Computed values

- CuHgSe₂O₆ (space group P2₁/c, no. 14), at the r2SCAN geometry: DFT-HSE06 theoretical least direct gap 3.86 eV
- demicheleite-(Br) (bismuth sulfobromide) (space group Pnma, no. 62): r2SCAN0 theoretical least direct gap 3.74 eV; vs experimental value: BiSBr (Pnma): smallest direct gap 2.25 eV (nanostructure, optical absorption)
- thorium(IV) nitride (space group R3̄m, no. 166): r2SCAN+rVV10, corrected for spin-orbit coupling theoretical least direct gap 2.07 eV
- Ruddlesden–Popper Ti₂Sr₃O₇ (space group I4/mmm, no. 139), at the r2SCAN geometry: HSE06 with spin-orbit coupling theoretical least direct gap 3.71 eV
- alpha-aluminium oxyhydroxide: PBE0 theoretical least direct gap 8.41 eV
- SnCdTl₂Se₄ (space group I4̄2m, no. 121), structure relaxed with r2SCAN+rVV10: GLLB-SC theoretical least direct gap 1.51 eV; vs experimental value: band gap 1.32 eV (300 K, optical absorption)
- orthorhombic silver chromate, at the r2SCAN geometry: LC-ωPBE theoretical least direct gap 7.68 eV
- zirconium triiodide (space group Pmmn, no. 59): DFT-HSE06 theoretical least direct gap 1.17 eV